Simulation summary

| Crystal | Space group | Case | Theory | Remark | Electron affinity (EA) [eV] | lab value |
|---|---|---|---|---|---|---|
| PbSnSe2 | R-3m | (11-20) surface, 8.5 Å film | HSE06@PBE | - | 3.55 | - |
| AlBNP | P3m1, no. 156 | (11-20) facet, slab thickness = 9.5 Å | DFT-r2SCAN | - | 3.22 | - |
| PbSnO2 | P21/m, no. 11 | 2D slab, 2-layer-thick film | rev-vdW-DF2 | - | 3.01 | - |
| norsethite BaMgC2O6 | R-3m, no. 166 | (11-20) facet, slab thickness = 10.1 Å | r2SCAN+D4 | - | 2.43 | - |
| Al3AsSb2 | Imm2, no. 44 | (010) facet, slab thickness = 19.1 Å | DFT-r2SCAN | - | 4.23 | - |
| wurtzite GaN | - | (10-10) facet, slab thickness = 5.5 Å | DFT-PBE | - | 3.79 | electron affinity 4.06 eV ((10-10) face, scanning tunnelling spectroscopy in vacuum) |
| ScAlO3 | R-3, no. 148 | (11-20) facet, slab thickness = 7.5 Å | DFT-r2SCAN | - | 2.63 | - |
| δ-CdI2O6 | - | 2D slab, thickness 1 layer | DFT (LDA) | - | 3.31 | - |
| Ba3In2O6 | I4/mmm, no. 139 | (101) facet, slab thickness = 8.2 Å | DFT-PBEsol | - | 3.49 | - |
| In4GaP5 | R3m | (11-20) surface, 4.2 Å film | DFT-PBE | - | 3.60 | - |
| monoclinic GaAlO3 | C2/m, no. 12 | (100) facet, slab thickness = 11.7 Å | DFT-PBE | - | 3.71 | - |
| bridgmanite (MgSiO3) | Pnma, no. 62 | (001) facet, slab thickness = 4.8 Å | HSE06@PBE | - | 2.19 | - |
| ZnSiN2 | R-3m, no. 166 | (11-20) facet, slab thickness = 8.5 Å | HSE06@PBE | - | 3.59 | - |
| SnSSe | Cm, no. 8 | 2D slab, 2-layer-thick film | vdW-DF-C09 | doubtful | 5.45 | - |
| ordered W0.5Mo0.5Te2 | Cm, no. 8 | 2D slab, thickness 1 layer | BLYP | - | 3.45 | - |
| In3Ga2P3As2 | Imm2 | (010) surface, 4.0 Å film | DFT-r2SCAN | - | 3.64 | - |